Simulation summary

formula; symmetry; system; method; remark; magnetic moment [μB per atom]; experiment
MnGeTe2; Pmmm; -; PBE; -; 0.00; -
CoCu; P6̄m2; -; PBE; -; 0.77; -
CoAu₂InSn; P3m1; -; PBE; -; 0.31; -
Mn3NiN; P-4m2; -; AM05; -; 0.00; -
CoTe; P6₃/mmc; cell parameters taken from CrTe; WC; -; 0.80; -
HfV₃O₈; Pmmm; under biaxial strain of +4.5% in the (001) plane; PBEsol; -; 0.25; -
Heusler MnNi₂Sb; Fm3̄m; -; PBEsol; -; 0.96; saturation moment per atom = 0.8175 μB (low-temperature magnetization)
Gd₂SiWO₈; I4̄; -; PBEsol; -; 1.17; -
half-Heusler TbNiSb; F-43m; -; PBE; -; 2.00; -
CoCuCr₄O₈; F4̄3m; -; RPBE; not the ground state; 1.00; -
Ba₂RuCrO₆; I4/mmm; -; PBE+U; -; 0.00; -
CdMn₂SiO₆; P3̄m1; -; PBEsol; not the ground state; 0.80; -
antifluorite K2ReBr6; Fm-3m; +2.4% biaxial strain in the (001) plane; PBEsol; not the ground state; 0.33; -
LiMnGaF₆; P321; -; r2SCAN; -; 0.56; -
BaCaVO₄; I4mm; under biaxial strain of +1.5% in the (100) plane; PBEsol; -; 0.12; -
Fe₃Au₃O₈; R32; -; PBE; -; 0.57; -
MgCuZn2O4; P3m1; on the lattice of MgCdZn2O4; PBEsol; -; 0.07; -
Re2Mn4O9; P-3c1; -; PBE+U; -; 0.00; -
SrCaVO₄; I4mm; -2.4% strain along the [001] axis, no transverse cell relaxation; revPBE; -; 0.12; -
Ba₂TiFeO₆; P4/mmm; cell parameters taken from Sr₂TiFeO₆; PBE; -; 0.33; -
Ir₅CoAl₆; Cmmm; -; PBE; -; 0.05; -
FeIrMn₂; Fm3̄m; -; WC; -; 1.76; -
CuCo₂Ni; P3m1; -; PBEsol; -; 0.97; -
RuFe₂Pd; P4/mmm; +1.5% biaxial strain parallel to (100), zero out-of-plane strain; PBEsol; not the ground state; 1.78; -
Fe₃Co₄Ni; Amm2; -; LDA; -; 1.74; -
PdNi; R3̄m; +1.5% biaxial strain parallel to (0001), zero out-of-plane strain; PBE; -; 0.54; -
Sc₂BiFeO₆; Cm; under biaxial strain of -2% in the (001) plane; PBE; -; 0.50; -
double perovskite La₂IrFeO₆; -; -; r2SCAN; -; 0.50; -
La2TiGaO6; P4/mmm; at 10 GPa; r2SCAN+D3(BJ)-ATM; -; 0.07; -
KFeZr2O6; Amm2; -; r2SCAN; not the ground state; 0.50; -
TiVO4; I-4m2; started as Pmn21; r2SCAN; -; 0.17; -
TiCl3; -; sheet; WC; -; 0.25; -